Calculated properties

| Compound | Space group | System | Method | Remark | Result | measured |
|---|---|---|---|---|---|---|
| baddeleyite-type TiO2 | - | - | GGA-PBE | - | Hill-averaged shear modulus GH 78.26 GPa; aggregate Young's modulus Y (VRH) 193.4 GPa; Hill-averaged Poisson ratio 0.236; speed of sound (longitudinal, polycrystalline) 7.146 km/s; vt (polycrystal) 4.201 km/s | TiO2 (phase not stated): Young's modulus = 283 GPa (298 K, isotropic average from single-crystal elastic constants), Poisson's ratio = 0.28 (polycrystal, 298 K); TiO2 (rutile, P42/mnm): shear modulus = 113.1 GPa, longitudinal speed of sound = 9.15 km/s (polycrystal), transverse speed of sound = 5.04 km/s (isotropic polycrystalline average) |
| Pd-Au-Sn compound PdAu3Sn2 | C2/m | - | PET-MAD-S 1.6 (machine-learned potential) | - | bulk modulus K 87 GPa | - |
| SnSi3 | Fmm2 | - | GGA-PBE | - | density ρ 3.343 g/cm^3; average nearest-neighbor distance ⟨dNN⟩ 2.433 Å; lattice parameter a 4.050 Å; lattice constant b 9.706 Å; length of lattice vector c 10.26 Å; average Sn-site bond length (4 nearest neighbors) 2.610 Å | - |
| LiMgZnMn3O8 | R3m | (0001) plane strained biaxially by -2.25% | GGA-PBEsol | - | near-Fermi-level density of states (DOS, window half-width ≈ 0.4 eV) 0.203 states/eV per atom; spin polarization around the Fermi energy -91.62 %; highest spin moment of any atom 2.174 μB; elastic strain energy 10.89 meV per atom; mean biaxial stress (tension positive) -7.700 GPa | - |
| Pd-Ni compound PdNi | R-3m | (0001) plane strained biaxially by +2% | r²SCAN | - | near-Fermi-level density of states (DOS, window half-width ≈ 0.2 eV) 0.590 states/eV per atom; mean magnitude of the group velocity on the Fermi surface 4.894 10⁵ m/s; spin polarization around the Fermi energy -53.87 %; highest spin moment of any atom 0.988 μB | - |
| wurtzite InN | P63mc | -0.75% biaxial strain in the (10-10) plane | GGA-PBEsol | - | theoretical E_gap 0.00 eV | unstrained InN (P63mc): band gap = 0.7 eV (photoluminescence) |
| cesium strontium vanadium oxide (Cs2SrV4O12) | P4/mmm | under 3 GPa pressure | GGA-PBEsol | - | low-frequency dielectric constant 7.7 | - |
| calcium cadmium arsenide (CaCd2As2) | P-3m1 | - | LAK | - | V/N 25.4 Å³ per atom | volume = 23.99 Å³/atom (diffraction) |
| tantalum rhenium selenide (TaReSe4) | P-6m2 | - | GGA-PBE | - | near-Fermi-level density of states (DOS, window half-width ≈ 0.2 eV) 0.681 states/eV per atom; spin polarization around the Fermi energy 12.79 %; highest spin moment of any atom 0.421 μB | - |
| CdGe2SiS5 | Cm | - | GGA-PBE | - | E_f -0.28 eV per atom | - |
| MnTe | Cmcm | +1.5% biaxial strain in the (001) plane | GGA-PBEsol | - | V/N 21.6 Å³ per atom | unstrained MnTe (P63/mmc): volume = 26.62 Å³/atom (diffraction) |
| Sb2SeTe2 | - | ultrathin sheet, -0.5% equibiaxial in-plane strain | GGA-PBEsol | - | elastic strain energy 0.412 meV per atom; average in-plane stress σ2D (+ tensile, − compressive) -0.438 N/m | - |
| MgGeO3 | R32 | - | r²SCAN | - | lattice parameter a 4.991 Å; length of lattice vector c 13.35 Å; density ρ 5.013 g/cm^3; average nearest-neighbor distance ⟨dNN⟩ 1.927 Å; shortest Mg–neighbor distance in the first coordination shell 1.973 Å; maximum distance from Mg to its first-shell neighbors 2.170 Å | MgGeO3 (ilmenite, R-3): density = 4.97 g/cm³ |
| tetragonal YOCl | P4/nmm | (001) plane strained biaxially by +3% | GGA-PBEsol | - | lattice parameter a 3.979 Å; length of lattice vector c 6.336 Å; density ρ 4.646 g/cm^3; average nearest-neighbor distance ⟨dNN⟩ 2.465 Å; shortest Cl–neighbor distance in the first coordination shell 2.891 Å; maximum distance from Cl to its first-shell neighbors 3.979 Å | unstrained YOCl (P4/nmm): a = 3.908, c = 6.605 Å |
| Li2PbGeSe4 | I-4 | - | SevenNet-0+D3(BJ) (machine-learned potential) | - | V/N 26.6 Å³ per atom | - |
| rubidium copper sulfide (RbCu3S2) | C2/m | - | GGA-PBE | doubtful: it includes the strain energy of another functional's geometry | E_f -0.44 eV per atom | - |